Within r2SCAN, a neutral Mo antisite on the Se site (Mo_Se) (site 3 of 6) in MoSe6TaW (#8) (27-atom cell, from the pure elements) (remark: doubtful: it includes the strain energy of another functional's geometry) is found to have a formation enthalpy of 4.09 eV.
Within PBEsol, the (110) surface of YAg8 (I4/mmm) (18.6 Å film) is found to have an electronic density of states near the Fermi level (within about 0.2 eV) of 0.468 states/eV per atom.
A 2D sheet of HfSe3Sn (#11) (1 layer) was studied in r2SCAN+rVV10, where its ionization potential (IP) equals 5.18 eV.
A sheet of Ga2SeS (R3m) (3 layers) was studied in r2SCAN+D3(BJ), where its electron effective mass equals 0.42 mₑ.
BiPdPt8Sc2 (#8) (close pair) was studied in BEEF-vdW, where its electronic density of states near the Fermi level (within about 0.4 eV) equals 0.522 states/eV per atom.
Within PBEsol, the (010) surface of Bi2InSbTe6 (#44) (12.7 Å film) (remark: doubtful: the cells may differ in a second way, such as a distortion that only some of them made, so their differences needn't come from the stated change) is found to have a distance between the top and bottom atomic planes of the slab of 11.06 Å.
Within HSE06, Br-site Se (Se_Br) in Br6CdCsSc (#149) (1 in 18) is found to have a cell length a of 7.089 Å, a unit-cell parameter c of 8.227 Å, a mean dopant-site bond length (CN = 2) of 2.700 Å and a per-atom volume change ΔV/V0 of 0.407 %.
Within r2SCAN, Al-site Ru (Ru_Al) in 2H-AlCuO2 (#194) (25% Ru) is found to have a total spin moment per cell of 1 μ_B and a largest on-site spin moment of 0.816 μ_B.
Within HSE06, Be3Mn4O12SeSi3 (#218) (remark: not the ground state) is found to have a total magnetic moment per atom of 0.87 μB per atom.
The (110) surface of Ga2MnPd3 (#123) (4.4 Å film) was studied in r2SCAN, where its workfunction equals 4.61 eV.
A neutral Ta interstitial in Ta2Mo2Se5Te3 (P3m1) (36-atom cell, from the pure elements) was studied in MACE-MPA-0 (machine-learned potential) (remark: doubtful: it includes the strain energy of another functional's geometry), where its formation enthalpy equals 2.15 eV.
Within HSE06, PbSbO2I (Cmcm) is found to have a theoretical electronic band gap of 2.51 eV. In experiments on PbSbO2I (alloy, I4/mmm), the band gap is 2.48 eV (UV/Vis diffuse reflectance).
A neutral Ga vacancy defect (Vac_Ga) (site 2 of 2) in CaGa4 (#2) (25-atom cell) was studied in r2SCAN, where its electronic density of states near the Fermi level (within about 0.4 eV) equals 0.291 states/eV per atom.
Within r2SCAN+SOC, Hf-site Zr (Zr_Hf) (14-fold site) in Hf2Pt (#227) (1 in 16) (remark: doubtful: it includes the strain energy of another functional's geometry) is found to have a substitution energy of 0.07 eV.
Within PET-OMAD-S (machine-learned potential), Ge-site Al (Al_Ge) in GeY (#62) (1 in 16) is found to have a substitution energy of 0.92 eV.
The (010) surface of Mg2CdTe3 (Cc) (13.7 Å film) was studied in TASK, where its electron affinity (EA) equals 2.59 eV.
The (11-20) surface of IrRu3 (#187) (5.4 Å film) was studied in r2SCAN, where its average nearest-neighbor distance ⟨dNN⟩ equals 2.513 Å, its distance between the top and bottom atomic planes of the slab equals 3.832 Å and its smallest interatomic separation equals 2.465 Å.
Within HSE06, the (100) surface of ordered InP0.2As0.8 (#139) (6.0 Å film) is found to have an electronic density of states near the Fermi level (within about 0.2 eV) of 0.531 states/eV per atom.
The (11-20) surface of O3ScV (#148) (5.1 Å film) was studied in HSE06, where its largest on-site spin moment equals 2.005 μ_B.
Within PET-OMat-S+D3(BJ) (machine-learned potential), In-site Hg (Hg_In) in InN3Sc2 (#10) (1 in 4) is found to have a substitution energy of 3.10 eV.
Within SG4, the (100) surface of LaRu2GeP (I4mm) (4.1 Å film) is found to have a workfunction of 4.02 eV.
Within HSE06, the (001) surface of Mo4V (#12) (10.7 Å film) is found to have an electronic density of states near the Fermi level (within about 0.2 eV) of 0.583 states/eV per atom.
A neutral Se antisite on the Ni site (Se_Ni) (4-fold site) in Ni5PdSe8 (#119) (28-atom cell, from the pure elements) was studied in PBEsol, where its formation enthalpy equals 1.66 eV.
Within r2SCAN, the (0001) surface of Sr3Bi2 (R-3c) (10.8 Å film) is found to have an ionization potential (IP) of 2.20 eV.
Within PBEsol, SnTa8 (#139) is found to have an average volume per atom of 18.1 Å3/atom.
Within LDA, InLa2Pt2 (#127) is found to have a ΔEf of -1.03 eV per atom.
Within PBEsol, AuBaSn (#194) is found to have a minimum optical phonon frequency ω_min at the Γ point (imaginary modes negative) of 40.01 1/cm.
The (010) surface of AsSe5Y6 (#12) (12.1 Å film) was studied in HSE06, where its electronic density of states near the Fermi level (within about 0.2 eV) equals 0.371 states/eV per atom.
Within HSE06, a neutral Te vacancy defect (Vac_Te) (site 4 of 9) in InSb5Te9 (#156) (45-atom cell) is found to have a theoretical widest DOS gap near the Fermi level EF of 0.217 eV and a theoretical E_LUMO − E_HOMO of 0.217 eV.
Ag-site Mg (Mg_Ag) in AgCsS3Te (#14) (1 in 4) was studied in r2SCAN, where its cell length a equals 7.862 Å, its b-axis length equals 11.02 Å, its unit-cell parameter c equals 8.725 Å, its mean dopant-site bond length (CN = 4) equals 2.465 Å and its per-atom volume change ΔV/V0 equals -0.428 %.
The (100) surface of GeHfTa (#139) (7.7 Å film) was studied in PBEsol, where its surface energy per unit area equals 2.55 J m⁻².
Within PBEsol, AuInNi2 (#225) is found to have an average volume per atom of 14.1 Å3/atom.